Formula & Symmetry & System & Theory & Atomic volume [Å^3/atom] & expt. \\
\hline
NaCuCdS2 & P3m1 & at 1.5 GPa & r2SCAN meta-GGA & 19.5 & - \\
trigonal CaMgAg2Al2 & P-3m1 & - & r2SCAN meta-GGA & 20.9 & - \\
trigonal HfVSe3Te & P3m1 & - & r2SCAN+rVV10 & 24.6 & - \\
monoclinic BeAs2 & C2/c & pressure: 4 GPa & TM & 17.7 & - \\
tetragonal CaTiO3 & - & uniaxial strain ε = -1.5% along [001] & SCAN & 11.1 & unstrained CaTiO3 (I4/mcm): volume = 11.76 Å³/atom (298 K, diffraction) \\
monoclinic Ag2HgSiS2Se2 & C2 & - & PET-MAD-S 1.6 (machine-learned potential) & 23.9 & - \\
rhombohedral ordered Li0.5Na0.5PbCl3 & R3 & R3-ordered, unlike-pair fraction 12% & PET-OMAD-S (machine-learned potential) & 27.2 & - \\
CaCo2P2 & I4/mmm & - & optPBE-vdW & 14.4 & - \\
orthorhombic V2MoGe6 & C222 & - & PET-OMAD-S (machine-learned potential) & 14.4 & - \\
cubic Pb2ScBiO6 & Fm-3m & - & HSEsol & 13.7 & - \\
Rb2TiF5 & P4/mmm & - & r2SCAN meta-GGA & 19.4 & - \\
MgCdBe2Se4 & P3m1 & - & HSE06 hybrid DFT & 22.0 & - \\